V2CrMo (space group P4/mmm), on the lattice of V2CrMn; PBEsol; net magnetization: 0.00 μB/atom
MnFe4Ni3 (space group Pmm2); r2SCAN; net magnetization: 1.99 μB/atom
H4CrNBr3 (space group P63); PBEsol; net magnetization: 0.44 μB/atom
Fe4IrGa5 (space group P4/mmm), on the lattice of Fe4IrAl5; r2SCAN; net magnetization: 0.76 μB/atom
RhCo6Pt (space group P4/mmm), -3% biaxial strain in the (100) plane; r2SCAN; net magnetization: 1.60 μB/atom
Sr2FeNbO6 (space group C2/m); r2SCAN (remark: not the ground state); net magnetization: 0.50 μB/atom
C14H8Fe2N6O4S4 (space group P-1), at 4 GPa; r2SCAN+D3(BJ); net magnetization: 0.05 μB/atom
Fe2Te3O12 (space group P21/c); HSE06 (remark: not the ground state); net magnetization: 0.59 μB/atom
cubic Laves phase Mg2Gd; PBEsol; net magnetization: 2.52 μB/atom
RhCu (space group Pm-3m); HSE06; net magnetization: 0.62 μB/atom
Na3Mn2BiO6 (space group C2); PBEsol; net magnetization: 0.00 μB/atom
Ta3RhFe2Al3 (space group P-62m), on the lattice of Hf3RhFe2Al3; PBEsol; net magnetization: 0.11 μB/atom
FeIr2Zn (space group R-3m), spins parallel; HSE12s; net magnetization: 1.04 μB/atom
Rb2AgCrI6 (space group P-3m1), spins ferromagnetic; rMGGAC; net magnetization: 0.30 μB/atom
BiNiO3 (space group Imma); r2SCAN; net magnetization: 0.20 μB/atom
Na2MnSnO4 (space group P2/m), spins ferromagnetic; r2SCAN-L; net magnetization: 0.62 μB/atom
CuNiO2 (space group C2/m), spins up-up-down; PBEsol; net magnetization: 0.08 μB/atom
CrCo2PtN (space group P4/mmm); r2SCAN; net magnetization: 1.26 μB/atom
Zr4FeN2 (space group Cmcm), spins alternating (001) planes; HSEsol; net magnetization: 0.00 μB/atom
NaCrSe2 (space group R-3m); PBEsol+SOC; net magnetization: 0.75 μB/atom [observed: saturation moment per atom = 0.75 μB (single crystal, in a saturating field, 2 K, SQUID magnetometry)]
Eu2Co3RuSi4 (space group C222); PBEsol; net magnetization: 1.36 μB/atom
Cs2PuO2Cl4 (space group C2/m); TASK; net magnetization: 0.22 μB/atom
CeAuGe (space group P63mc); LDA; net magnetization: 0.32 μB/atom
CoNiIn6 (space group P4/mmm); PBEsol; net magnetization: 0.07 μB/atom
TiCo3 (space group Fm-3m); HSE06 (remark: doubtful); net magnetization: 0.99 μB/atom
CrPt6Cu (space group Fm-3m), at 6 GPa; MGGAC; net magnetization: 0.42 μB/atom
NbMo2CrN2 (space group P4mm), +2% biaxial strain in the (001) plane; PBEsol+SOC; net magnetization: 0.32 μB/atom
Tb2O2Te (space group I4/mmm); PBEsol; net magnetization: 2.40 μB/atom
FeRuPtAu5 (space group Pmm2); HSE06; net magnetization: 0.75 μB/atom
Zr4Fe7Ge6 (space group Im-3m); r2SCAN; net magnetization: 0.99 μB/atom
Bi2RuAlO6 (space group R-3), +1.5% biaxial strain in the (0001) plane; PBEsol; net magnetization: 0.10 μB/atom
RhCo2Ni8 (space group C2/m), -2.4% biaxial strain in the (010) plane; PBEsol; net magnetization: 0.84 μB/atom